First-principles data

In experiments on AlFe (Pm-3m), the ordered moment is 0 μB (for Fe). We ran v2-sregTM on AlFe in Pnma, #62 and found that its density of electronic states g(E) within roughly 0.4 eV on either side of the Fermi level is 0.649 states/eV per atom, its spin polarization P close to the Fermi level is -41.41 % and its maximum site-projected spin moment is 2.090 Bohr magnetons. When W2NbTa3C3 in P3m1, #156 (ordered P3m1 structure with 0% unlike-atom pairs) is calculated with DFT-LDA, the density of electronic states g(E) within roughly 0.4 eV on either side of the Fermi level is 0.377 states/eV per atom. In experiments on YB6 (Pm-3m), the Young's modulus is 383 GPa. We ran DFT (PBEsol) on YB6 in Pm-3m, #221 and found that its density of electronic states g(E) within roughly 0.4 eV on either side of the Fermi level is 0.124 states/eV per atom, its Voigt–Reuss–Hill shear modulus is 82.83 GPa, its aggregate Young's modulus Y (VRH) is 215.1 GPa, its Poisson's ratio (Hill) is 0.298, its polycrystalline longitudinal elastic wave velocity v_l is 8.739 km s⁻¹ and its polycrystalline transverse sound velocity is 4.686 km s⁻¹. We ran HSE06 hybrid DFT on GaIn5P2As4 in P4mm, #99 and found that its density of electronic states g(E) within roughly 0.4 eV on either side of the Fermi level is 0.390 states/eV per atom. We ran r²SCAN+rVV10 on Nb2FePb3O9 in P-3m1, #164 (constrained to the Ba3FeNb2O9 lattice) and found that its density of electronic states g(E) within roughly 0.4 eV on either side of the Fermi level is 0.146 states/eV per atom, its spin polarization P close to the Fermi level is -83.43 % and its maximum site-projected spin moment is 3.690 Bohr magnetons. We ran DFT-LDA on RhIn3 in Pnma (at 4 GPa) and found that its density of electronic states g(E) within roughly 0.4 eV on either side of the Fermi level is 0.407 states/eV per atom. When Y6As2SbBi3 in C2/m, #12 is calculated with MS1, the density of electronic states g(E) within roughly 0.4 eV on either side of the Fermi level is 0.149 states/eV per atom. We ran r2SCAN meta-GGA on GaAlCa2N2 in P4mm, #99 (remark: doubtful) and found that its density of electronic states g(E) within roughly 0.4 eV on either side of the Fermi level is 0.159 states/eV per atom. When HgPb3S2SeTe in I4mm is calculated with r2SCAN meta-GGA, the density of electronic states g(E) within roughly 0.4 eV on either side of the Fermi level is 0.180 states/eV per atom. We ran MS2 on Al4Nb3C6 in R-3m and found that its density of electronic states g(E) within roughly 0.4 eV on either side of the Fermi level is 0.242 states/eV per atom. We ran DFT (PBEsol) on Ni2BC in Pm, #6 and found that its density of electronic states g(E) within roughly 0.4 eV on either side of the Fermi level is 0.494 states/eV per atom. When Cd2GeSe4 in Aem2, #39 is calculated with rev-vdW-DF2, the density of electronic states g(E) within roughly 0.4 eV on either side of the Fermi level is 0.103 states/eV per atom. When WNb2Si3C6 in P3m1, #156 (uniaxially strained by +2% along [1-100]) is calculated with DFT-LDA, the density of electronic states g(E) within roughly 0.4 eV on either side of the Fermi level is 0.286 states/eV per atom. We ran r²SCAN+D3(BJ) on Re3NbSe6Te2 in P3m1, #156 and found that its density of electronic states g(E) within roughly 0.4 eV on either side of the Fermi level is 0.744 states/eV per atom. When Pt2V in I41/amd, #141 is calculated with r2SCAN meta-GGA, the density of electronic states g(E) within roughly 0.4 eV on either side of the Fermi level is 0.867 states/eV per atom. When Ni5Co7 in Pmm2, #25 (+3% [001] uniaxial strain, lateral dimensions fixed) is calculated with DFT (PBEsol), the density of electronic states g(E) within roughly 0.4 eV on either side of the Fermi level is 1.170 states/eV per atom, the spin polarization P close to the Fermi level is -65.30 %, the maximum site-projected spin moment is 1.727 Bohr magnetons, the strain energy is 9.507 meV atom⁻¹ and the stress along the uniaxial loading direction (positive for tension) is 9.291 GPa. When CdMgB4 in Cm, #8 is calculated with BLYP, the density of electronic states g(E) within roughly 0.4 eV on either side of the Fermi level is 0.213 states/eV per atom. We ran DFT (PBEsol) on GaInMo2O8 in Imm2, #44 (at 5 GPa) and found that its density of electronic states g(E) within roughly 0.4 eV on either side of the Fermi level is 0.385 states/eV per atom, its spin polarization P close to the Fermi level is 35.17 % and its maximum site-projected spin moment is 0.934 Bohr magnetons. We ran r²SCAN-L on NbTaS2Te2 in P3m1, #156 and found that its density of electronic states g(E) within roughly 0.4 eV on either side of the Fermi level is 0.743 states/eV per atom. When Ti2PtAl3 in P63/mmc is calculated with SCAN, the density of electronic states g(E) within roughly 0.4 eV on either side of the Fermi level is 0.581 states/eV per atom, the spin polarization P close to the Fermi level is -14.45 % and the maximum site-projected spin moment is 0.897 Bohr magnetons. We ran N12 on AgCuHgGeS4 in Ama2 and found that its density of electronic states g(E) within roughly 0.4 eV on either side of the Fermi level is 0.375 states/eV per atom. We ran OFR2 on Co3PdTe8 in C2/m (+1.6% uniaxial strain along [010]) and found that its density of electronic states g(E) within roughly 0.4 eV on either side of the Fermi level is 0.533 states/eV per atom. When MoZrHfS6 in P312, #149 is calculated with MN15-L (remark: doubtful: a missing or small moment may come from starting with too little spin, or none), the density of electronic states g(E) within roughly 0.4 eV on either side of the Fermi level is 0.653 states/eV per atom. We ran r2SCAN meta-GGA on Co9WVTi in R3m, #160 (under biaxial strain of -3.6% in the (11-20) plane, other dimensions fixed) and found that its density of electronic states g(E) within roughly 0.4 eV on either side of the Fermi level is 0.815 states/eV per atom and its avg. in-plane stress (+ = tension) is -28.34 GPa. When C12H16Cl2AuN4O8 in P-1, #2 is calculated with rVV10, the density of electronic states g(E) within roughly 0.4 eV on either side of the Fermi level is 0.066 states/eV per atom, the Voigt–Reuss–Hill shear modulus is 5.73 GPa, the aggregate Young's modulus Y (VRH) is 15.58 GPa and the Poisson's ratio (Hill) is 0.358. In experiments on Au2USi2 (I4/mmm), the ordered moment is 0.9 μB (for U, give or take 0.1, in an up-up-down pattern of equal moments, at 2 K, by neutron diffraction and magnetisation, on a single crystal). We ran HSE06 hybrid DFT on Au2USi2 in I4/mmm, #139 and found that its density of electronic states g(E) within roughly 0.4 eV on either side of the Fermi level is 0.246 states/eV per atom and its maximum site-projected spin moment is 2.644 Bohr magnetons. We ran r2SCAN meta-GGA on CdCu2GeS2Te2 in Ama2, #40 (ε_biax = +2.4% in the (100) plane) and found that its density of electronic states g(E) within roughly 0.4 eV on either side of the Fermi level is 0.152 states/eV per atom, its strain energy is 9.622 meV atom⁻¹ and its avg. in-plane stress (+ = tension) is 2.593 GPa. We ran DFT (PBEsol) on PdNiFe2Te8 in C2/m, #12 (constrained to the Fe2PdPtTe8 lattice) and found that its density of electronic states g(E) within roughly 0.4 eV on either side of the Fermi level is 0.754 states/eV per atom, its spin polarization P close to the Fermi level is -33.78 % and its maximum site-projected spin moment is 0.823 Bohr magnetons. When Pd3Al in Pm-3m, #221 (constrained to the CrPd3 lattice) is calculated with DFT (PBEsol), the density of electronic states g(E) within roughly 0.4 eV on either side of the Fermi level is 0.721 states/eV per atom. We ran DFT (PBEsol) on Cu7CdO8 in P3m1, #156 (under biaxial strain of -1.5% in the (0001) plane, other dimensions fixed) and found that its density of electronic states g(E) within roughly 0.4 eV on either side of the Fermi level is 0.989 states/eV per atom, its strain energy is 4.899 meV atom⁻¹ and its avg. in-plane stress (+ = tension) is -4.362 GPa. When CuLa3 in Pnma, #62 is calculated with vdW-DF3-opt2, the density of electronic states g(E) within roughly 0.4 eV on either side of the Fermi level is 1.309 states/eV per atom. We ran WC on Au4Mo in C2/m, #12 (ε_biax = +2% in the (010) plane) and found that its density of electronic states g(E) within roughly 0.4 eV on either side of the Fermi level is 0.839 states/eV per atom and its maximum site-projected spin moment is 1.337 Bohr magnetons.